DFT results

MgCu2SnSe4 in I-4 by WC => calculated largest gap near E_F 0.353 eV
Cs2TeCl4I2 in I4/mmm, neutral I-on-Te antisite, 36-atom cell by HSE06 => calculated largest gap near E_F 0.971 eV, calculated ε(lowest unoccupied) − ε(highest occupied) 0.971 eV, total magnetization of the cell 1 Bohr magnetons, maximum local spin moment 0.318 Bohr magnetons
ordered HgSe0.6Te0.4 in Cm, Bi_Hg defect (site 3 of 3), substituted fraction x = 1/15 by HSE06 => calculated largest gap near E_F 0.306 eV, calculated ε(lowest unoccupied) − ε(highest occupied) 0.000 eV
scheelite-type ScVO4 in I41/a by PBEsol+U => calculated largest gap near E_F 2.700 eV, calculated ε(lowest unoccupied) − ε(highest occupied) 2.700 eV [experimental value: ScVO4 (I41/amd): optical gap = 3.49 eV (77 K, lowest band of the luminescence excitation spectrum)]
Be4FeSi in F-43m, Ru_Fe defect, substituted fraction x = 1/8 by PBEsol => calculated largest gap near E_F 0.701 eV, calculated ε(lowest unoccupied) − ε(highest occupied) 0.701 eV
Li7TaO6 in R3 by r2SCAN+rVV10 => calculated largest gap near E_F 5.008 eV, calculated ε(lowest unoccupied) − ε(highest occupied) 5.008 eV
InGa3Se4 in P63mc by N12 => calculated largest gap near E_F 0.692 eV, calculated ε(lowest unoccupied) − ε(highest occupied) 0.692 eV
RbCdZrF7 in Cmcm, Bi substituting for Cd, 1 in 4 by r2SCAN+D3(BJ)-ATM => calculated largest gap near E_F 3.965 eV, calculated ε(lowest unoccupied) − ε(highest occupied) 1.512 eV
Ca2HgSn in Fm-3m by HSE06 => calculated largest gap near E_F 0.296 eV, calculated ε(lowest unoccupied) − ε(highest occupied) 0.296 eV
ordered Sn0.8Ge0.2S0.9Se0.1 in P1, Se_S (q = 0) defect (site 2 of 9), 40-atom host supercell by HSE12 (remark: doubtful: the k-points may have missed a band edge, or a crossing of bands) => calculated largest gap near E_F 0.253 eV, calculated ε(lowest unoccupied) − ε(highest occupied) 0.253 eV
ordered Mg0.2Hg0.2Zn0.6Te in Cm, V_Zn (q = 0) defect (site 2 of 3), 30-atom host supercell by PBEsol (remark: doubtful) => calculated largest gap near E_F 0.582 eV
Li2VF6 in P4_2/mnm, Zn_Li defect, substituted fraction x = 1/8 by WC => calculated largest gap near E_F 2.953 eV, calculated ε(lowest unoccupied) − ε(highest occupied) 0.000 eV
ordered Cd0.8Zn0.2Se0.8Te0.2 in Cm, V_Se (q = 0) defect (site 2 of 4), 30-atom host supercell by PBEsol0 => calculated largest gap near E_F 2.458 eV, calculated ε(lowest unoccupied) − ε(highest occupied) 2.458 eV
Sr2MnS2F2 in P-4m2 by DD-RSH-CAM => calculated largest gap near E_F 4.693 eV, calculated ε(lowest unoccupied) − ε(highest occupied) 4.693 eV, maximum local spin moment 4.449 Bohr magnetons
mullite-type Bi2Al4O9 by HSE06 => calculated largest gap near E_F 4.197 eV, calculated ε(lowest unoccupied) − ε(highest occupied) 4.197 eV
BeCN2 in I-4m2, B_C defect, substituted fraction x = 1/9 by HSE06 => calculated largest gap near E_F 4.744 eV, calculated ε(lowest unoccupied) − ε(highest occupied) 0.000 eV
Cu3Nb2O8 in P-1 by r2SCAN (remark: not the ground state; doubtful) => calculated largest gap near E_F 1.111 eV [experimental value: Cu3Nb2O8 (P-1): band gap = 2.5 eV (film, 145 nm, 295 K, UV-vis absorption edge)]
Si2CN4 in Pc, Fe_Si defect, substituted fraction x = 1/8 by r2SCANh (remark: doubtful) => calculated largest gap near E_F 2.141 eV
Mg3N2 in Ia-3, Pb substituting for Mg, 1 in 24 by HSE06 => calculated largest gap near E_F 1.263 eV, calculated ε(lowest unoccupied) − ε(highest occupied) 1.263 eV [experimental value: undoped Mg3N2 (anti-bixbyite, Ia-3): band gap = 2.8 eV]
K5PdO2Br in P4/mmm, Sr substituting for K (10-fold site), 1 in 20 by HSE06 (remark: doubtful) => calculated largest gap near E_F 1.436 eV, total magnetization of the cell 0.497 Bohr magnetons, maximum local spin moment 0.022 Bohr magnetons
lithium strontium orthosilicate in I-42m by HSE06 => calculated largest gap near E_F 6.947 eV, calculated ε(lowest unoccupied) − ε(highest occupied) 6.947 eV
Sc6ReO12 in R-3, neutral He interstitial, 38-atom cell by r2SCAN50 (remark: doubtful) => calculated largest gap near E_F 5.082 eV
ordered Cd0.25Zn0.75Se0.25Te0.75 in R3m by RS-DDH => calculated largest gap near E_F 1.763 eV, calculated ε(lowest unoccupied) − ε(highest occupied) 1.763 eV
Ga4AlN5 in Imm2 by mBJ => calculated largest gap near E_F 3.251 eV, calculated ε(lowest unoccupied) − ε(highest occupied) 3.251 eV [experimental value: Al0.2Ga0.8N (alloy, P63mc): optical gap = 3.88 eV (film, 298 K, n-type, on sapphire, transmission cut-off near 320 nm, optical transmission)]
chalcopyrite magnesium silicon diphosphide in I-42d by LAK => calculated largest gap near E_F 2.001 eV, calculated ε(lowest unoccupied) − ε(highest occupied) 2.001 eV [experimental value: band gap = 2.34 eV (chalcopyrite, UV-vis-NIR transmittance)]
Zn6S4SeTe in Cm by HSE06 => calculated largest gap near E_F 2.012 eV, calculated ε(lowest unoccupied) − ε(highest occupied) 2.012 eV
BiTeO4 in Cc, neutral Te vacancy (3-fold site), 24-atom cell by r2SCAN => calculated largest gap near E_F 1.263 eV, calculated ε(lowest unoccupied) − ε(highest occupied) 0.509 eV
CaWO4 in I41/a, Y substituting for Ca, 12.5% Y by HSE06 => calculated largest gap near E_F 4.675 eV, calculated ε(lowest unoccupied) − ε(highest occupied) 0.000 eV, total magnetization of the cell 1 Bohr magnetons, maximum local spin moment 0.353 Bohr magnetons
CaVF4 in I4_1md by RS-DDH => calculated largest gap near E_F 5.440 eV, calculated ε(lowest unoccupied) − ε(highest occupied) 5.440 eV, maximum local spin moment 2.459 Bohr magnetons
Ga3Al5PAs7 in Pm, Cd substituting for Al (site 2 of 5), 20% Cd by HSE06 => calculated largest gap near E_F 1.788 eV, calculated ε(lowest unoccupied) − ε(highest occupied) 0.000 eV
silicon dioxide in Ibam, Ir_Si defect (site 1 of 2), substituted fraction x = 1/12 by LDA (remark: doubtful) => calculated largest gap near E_F 1.278 eV [experimental value: undoped SiO2 (phase not stated): band gap = 9.0 eV (indirect)]
NiC4N2H8O4 in C2/m, F_O defect, substituted fraction x = 1/8 by HSE06 (remark: doubtful) => calculated largest gap near E_F 2.208 eV